Formula  Space group  System  Method  Calculated minimum direct band gap [eV]  experiment
trigonal ZrSiC$_{2}$  P3m1, trigonal  -2% equibiaxial strain in (0001)  hybrid DFT (HSE06)  1.177  -
monoclinic ScLuAl$_{2}$O$_{6}$  P2$_{1}$/c, monoclinic  -  HSE03  4.498  -
monoclinic ordered Ba$_{0.5}$Sr$_{0.5}$P$_{2}$O$_{6}$  P2/m, monoclinic  -  DFT (r2SCAN)  5.909  -
orthorhombic MgSiN$_{2}$  Pna2$_{1}$, orthorhombic  +1% [100] uniaxial strain  HSE06@PBE  5.729  MgSiN2 (Pna21): smallest direct gap = 6.35 eV (film, optical transmittance)
cubic BaTiO$_{3}$  Pm$\bar{3}$m, cubic  constrained to the SrTiO$_{3}$ lattice  GW (G₀W₀@PBE)  3.264  unstrained BaTiO3 (Pm-3m): band gap = 3.41 eV (thermal gap from high-temperature equilibrium conductivity (above 600 C), conductivity minimum vs PO2)
trigonal ordered GaP$_{0.5}$As$_{0.5}$  P3m1, trigonal  +1.6% equibiaxial strain in (0001)  GW (G₀W₀@PBE)  1.126  GaP0.5As0.5 (alloy, F-43m): smallest direct gap = 2.04 eV (polycrystal, 1e+17 carriers per cm³, 300 K, electroreflectance)
monoclinic LuScSi$_{2}$O$_{7}$  C2, monoclinic  -  vdW-DF-cx  4.831  -
orthorhombic ordered Cd$_{0.5}$Zn$_{0.5}$S$_{0.5}$Se$_{0.5}$  Pmc2$_{1}$, orthorhombic  -1.2% [010] uniaxial strain  RPBE  1.264  Cd0.5Zn0.5S0.5Se0.5 (wurtzite, P63mc): band gap = 2.45 eV (film, 300 K, optical transmission)